Computed values

- HfZrSi2O8 (I-4m2): MACE-MPA-0 (machine-learned potential) (remark: without LO-TO splitting) highest optical phonon frequency at Γ 960 cm⁻¹ [observed: HfZrSi2O8 (alloy, I41/amd): highest zone-centre phonon 1014 cm⁻¹ (Raman spectroscopy)]
- Fe-Ru compound FeRu (#123), +1% axial strain along [100] at fixed cross-section: GGA-PBEsol (remark: doubtful; without LO-TO splitting) highest optical phonon frequency at Γ 161 cm⁻¹
- Rb₂BaMgP₂O₈ (#164): GGA-PBEsol (remark: without LO-TO splitting) highest optical phonon frequency at Γ 1079 cm⁻¹
- hafnium niobium oxide (HfNb₃O₈) (#12): PET-OMat-S (machine-learned potential) (remark: without LO-TO splitting) highest optical phonon frequency at Γ 666 cm⁻¹
- In₃PAs₂ (#44): PET-OMAD-S (machine-learned potential) (remark: without LO-TO splitting) highest optical phonon frequency at Γ 309 cm⁻¹
- lead zirconium titanium oxide (Pb₂ZrTiO₆) (#8): GGA-PBE (remark: without LO-TO splitting) highest optical phonon frequency at Γ 689 cm⁻¹
- tin cadmium sulfide (SnCdS₂) (#123), uniaxial [100] strain of +1%: GGA-PBEsol (remark: without LO-TO splitting) highest optical phonon frequency at Γ 201 cm⁻¹
- magnesium cadmium zinc oxide (Mg₂CdZn₃O₆) (#8), uniaxial [001] strain of -1.5%: r²SCAN (remark: without LO-TO splitting) highest optical phonon frequency at Γ 593 cm⁻¹
- rutile MnF₂ (#136): GGA-PBEsol (remark: without LO-TO splitting) highest optical phonon frequency at Γ 456 cm⁻¹ [observed: highest zone-centre phonon 476 cm⁻¹ (rutile, single crystal, 298 K, B2g, highest Raman-active mode; infrared modes not listed, Raman scattering)]
- half-Heusler TiCoAs (F-43m), +1.5% shear strain between [001] and [110]: GGA-PBEsol (remark: without LO-TO splitting) highest optical phonon frequency at Γ 297 cm⁻¹
- Si₄GeSn₃ (#8): SevenNet-0 (machine-learned potential) (remark: doubtful: it relaxed to a cell whose proportions differ from the given one's by over 8%; without LO-TO splitting) highest optical phonon frequency at Γ 435 cm⁻¹
- Ga2Al4NAs5 (P3m1): GFN1-xTB (tight binding) (remark: without LO-TO splitting) highest optical phonon frequency at Γ 568 cm⁻¹
- rock-salt AgF: optB88-vdW (remark: doubtful; without LO-TO splitting) highest optical phonon frequency at Γ 180 cm⁻¹ [observed: zone-centre TO phonon 5.1 THz (NaCl structure)]
- t-HfO₂, uniaxial [100] strain of +1.5%: GGA-PBE (remark: without LO-TO splitting) highest optical phonon frequency at Γ 646 cm⁻¹ [observed: unstrained HfO2 (P21/c): highest zone-centre phonon 773 cm⁻¹ (Raman scattering)]
- SrHI (P4/nmm): PBE+D3(BJ) (remark: without LO-TO splitting) highest optical phonon frequency at Γ 883 cm⁻¹
- BAlNAs (#26): GGA-PBEsol (remark: without LO-TO splitting) highest optical phonon frequency at Γ 881 cm⁻¹
- YAl2N3 (P3m1): GGA-PBE (remark: without LO-TO splitting) highest optical phonon frequency at Γ 758 cm⁻¹
- B2 RuAl (Pm-3m): DFT-LDA (remark: without LO-TO splitting) highest optical phonon frequency at Γ 327 cm⁻¹
- In2GaAlO6 (P-6m2), at 2 GPa: DFT-LDA (remark: without LO-TO splitting) highest optical phonon frequency at Γ 748 cm⁻¹
- In₂SeS (#186), P = 4 GPa: PBEsol+D3 (remark: without LO-TO splitting) highest optical phonon frequency at Γ 304 cm⁻¹
- B4PN3 (P-43m): GGA-PBE (remark: without LO-TO splitting) highest optical phonon frequency at Γ 1153 cm⁻¹
- PdIn2Si2 (P-3m1): PET-OMAD-S (machine-learned potential) (remark: without LO-TO splitting) highest optical phonon frequency at Γ 445 cm⁻¹
- barium mercury oxide (Ba₂HgO₃) (#15): GGA-PBE (remark: without LO-TO splitting) highest optical phonon frequency at Γ 473 cm⁻¹
- In₃PBi₂ (#156): PET-OMat-S (machine-learned potential) (remark: without LO-TO splitting) highest optical phonon frequency at Γ 267 cm⁻¹